Calculated properties

Formula  Space group  Method  Result  measured
orthorhombic YAlO3 (yttrium orthoaluminate)  Imma  DFT-PBEsol  G_VRH 104.2 GPa; Hill Young's modulus EH 266.4 GPa; isotropic Poisson ratio (VRH) 0.278; longitudinal sound speed in the polycrystalline material 7.925 km/s; polycrystalline shear wave velocity 4.392 km/s  YAlO3 (Pnma): longitudinal speed of sound 8.127 km/s (isotropic value from measured K); YAlO3 (perovskite structure, Pnma): transverse speed of sound 4.57 km/s (polycrystal)
Sn3C2Ge  I-4m2  PET-MAD-S 1.6 (machine-learned potential)  G_VRH 44.85 GPa; Hill Young's modulus EH 116.2 GPa; second-order elastic constant C11 155.2 GPa; second-order elastic constant C12 52.05 GPa; second-order elastic constant C13 73.34 GPa; second-order elastic constant C33 143.2 GPa  -
CoPtGeSi  Pmn21  MACE-MPA-0 (machine-learned potential)  G_VRH 70.07 GPa; Hill Young's modulus EH 183.9 GPa  -
cubic tin telluride  -  MACE-MPA-0 (machine-learned potential)  G_VRH 20.75 GPa; Hill Young's modulus EH 52.61 GPa; second-order elastic constant C11 97.22 GPa; second-order elastic constant C12 8.01 GPa; second-order elastic constant C44 11.72 GPa; isotropic Poisson ratio (VRH) 0.268  shear modulus 20.8 GPa (isotropic average of measured elastic constants), Young's modulus 51.2 GPa (ultrasonic pulse echo), C11 112.5 GPa (298 K), C12 2.1 GPa (298 K), C44 9.7 GPa (rock salt, 293 K), Poisson's ratio 0.3 (ultrasonic pulse echo)
tetragonal Bi2RuAlO6  P4/mmm  MACE-MPA-0 (machine-learned potential)  G_VRH 49.77 GPa; Hill Young's modulus EH 136.9 GPa; second-order elastic constant C11 266.2 GPa; second-order elastic constant C12 137.8 GPa; second-order elastic constant C13 143.1 GPa; second-order elastic constant C33 260.1 GPa  -
hexagonal MoPb2  P6222  DFT-r2SCAN  G_VRH 43.95 GPa; Hill Young's modulus EH 114.9 GPa; second-order elastic constant C11 137.4 GPa; second-order elastic constant C12 61.29 GPa; second-order elastic constant C13 77.81 GPa; second-order elastic constant C33 213.3 GPa  -
rhombohedral In4AlSb5  R3m  PET-OMat-S (machine-learned potential)  G_VRH 17.72 GPa; Hill Young's modulus EH 46.49 GPa; second-order elastic constant C11 69.05 GPa; second-order elastic constant C12 30.38 GPa; second-order elastic constant C13 23.88 GPa; second-order elastic constant C33 76.62 GPa  -
Sc3In2N5  R-3m  PET-MAD-S 1.6 (machine-learned potential)  G_VRH 123.3 GPa; Hill Young's modulus EH 305.2 GPa; second-order elastic constant C11 391.7 GPa; second-order elastic constant C12 105.0 GPa; second-order elastic constant C13 90.82 GPa; second-order elastic constant C33 387.0 GPa  -
Si3Ge2Sn  Imm2  GFN1-xTB (tight binding)  G_VRH 31.64 GPa; Hill Young's modulus EH 83.19 GPa; isotropic Poisson ratio (VRH) 0.315; empirical-model Hv 4.778 GPa; longitudinal sound speed in the polycrystalline material 5.429 km/s; polycrystalline shear wave velocity 2.824 km/s  -
cubic lead titanate  -  PET-MAD-S 1.6+D3(BJ) (machine-learned potential)  G_VRH 99.89 GPa; Hill Young's modulus EH 252.9 GPa; second-order elastic constant C11 305.1 GPa; second-order elastic constant C12 117.5 GPa; second-order elastic constant C44 104.2 GPa  C11 234 GPa (cubic paraelectric, 783 K), C44 62 GPa (cubic paraelectric, 783 K); PbTiO3 (P4mm): Young's modulus 81 GPa (298 K)
IrRhCo2  P3m1  SevenNet-l3i5 (machine-learned potential)  G_VRH 101.0 GPa; Hill Young's modulus EH 269.8 GPa; second-order elastic constant C11 401.1 GPa; second-order elastic constant C12 224.7 GPa; second-order elastic constant C13 185.7 GPa; second-order elastic constant C33 480.2 GPa  -
trigonal YInGa2O6  P-3m1  SevenNet-l3i5+D3(BJ) (machine-learned potential)  G_VRH 69.08 GPa; Hill Young's modulus EH 182.1 GPa; second-order elastic constant C11 239.7 GPa; second-order elastic constant C12 124.6 GPa; second-order elastic constant C13 131.3 GPa; second-order elastic constant C33 244.9 GPa  -
hexagonal PbGe3  P63mc  PET-MAD-S 1.6 (machine-learned potential)  G_VRH 25.15 GPa; Hill Young's modulus EH 64.93 GPa; second-order elastic constant C11 84.72 GPa; second-order elastic constant C12 36.53 GPa; second-order elastic constant C13 30.19 GPa; second-order elastic constant C33 103.5 GPa  -
cubic HfTi3N4  Pm-3m  MACE-MPA-0 (machine-learned potential)  G_VRH 149.3 GPa; Hill Young's modulus EH 375.8 GPa; second-order elastic constant C11 531.4 GPa; second-order elastic constant C12 124.1 GPa; second-order elastic constant C44 121.0 GPa; isotropic Poisson ratio (VRH) 0.259  -
rhombohedral W3CP2  R32  PET-OMat-S (machine-learned potential)  G_VRH 142.9 GPa; Hill Young's modulus EH 363.5 GPa; second-order elastic constant C11 407.2 GPa; second-order elastic constant C12 175.7 GPa; second-order elastic constant C13 183.9 GPa; second-order elastic constant C33 504.6 GPa  -
tetragonal TiTaMoCo9  P4mm  SevenNet-0 (machine-learned potential)  G_VRH 58.77 GPa; Hill Young's modulus EH 161.1 GPa; second-order elastic constant C11 260.6 GPa; second-order elastic constant C12 192.7 GPa; second-order elastic constant C13 181.0 GPa; second-order elastic constant C33 237.3 GPa  -
Gd2SSe2  P-6m2  MACE-MPA-0 (machine-learned potential)  G_VRH 24.09 GPa; Hill Young's modulus EH 63.83 GPa; second-order elastic constant C11 103.1 GPa; second-order elastic constant C12 66.95 GPa; second-order elastic constant C13 11.22 GPa; second-order elastic constant C33 161.1 GPa  -
tetragonal Hf2SnSiO8  I-4m2  DFT-PBEsol  G_VRH 68.28 GPa; Hill Young's modulus EH 184.7 GPa; second-order elastic constant C11 329.4 GPa; second-order elastic constant C12 114.6 GPa; second-order elastic constant C13 143.0 GPa  -
vacancy-ordered double perovskite cesium hexachlorostannate  -  DFT-PBE  G_VRH 4.23 GPa; Hill Young's modulus EH 10.82 GPa; second-order elastic constant C11 12.77 GPa; second-order elastic constant C12 5.94 GPa; second-order elastic constant C44 4.87 GPa  -
cubic Lu4Sb3P  Pm-3m  PET-MAD-S 1.6 (machine-learned potential)  G_VRH 55.64 GPa; Hill Young's modulus EH 132.9 GPa; second-order elastic constant C11 183.7 GPa; second-order elastic constant C12 16.90 GPa; second-order elastic constant C44 42.21 GPa; isotropic Poisson ratio (VRH) 0.194  -
Al4Se3S  P3m1  r2SCAN+D3(BJ)  G_VRH 19.16 GPa; Hill Young's modulus EH 47.80 GPa; second-order elastic constant C11 104.6 GPa; second-order elastic constant C12 28.88 GPa; second-order elastic constant C13 9.03 GPa  -
ScInN2  R3m  PET-OMat-S+D3(BJ) (machine-learned potential)  G_VRH 46.20 GPa; Hill Young's modulus EH 124.2 GPa; second-order elastic constant C11 216.3 GPa; second-order elastic constant C12 103.7 GPa; second-order elastic constant C13 84.63 GPa; second-order elastic constant C33 219.3 GPa  -
trigonal Al2NP  P3m1  PET-OMat-S (machine-learned potential)  G_VRH 58.31 GPa; Hill Young's modulus EH 149.4 GPa; second-order elastic constant C11 183.2 GPa; second-order elastic constant C12 62.19 GPa; second-order elastic constant C13 76.33 GPa; second-order elastic constant C33 239.5 GPa  -
hexagonal Ti4ZnGeC2  P-6m2  PET-OMat-S (machine-learned potential)  G_VRH 83.26 GPa; Hill Young's modulus EH 206.3 GPa; second-order elastic constant C11 270.7 GPa; second-order elastic constant C12 87.51 GPa; second-order elastic constant C13 60.34 GPa; second-order elastic constant C33 234.1 GPa  -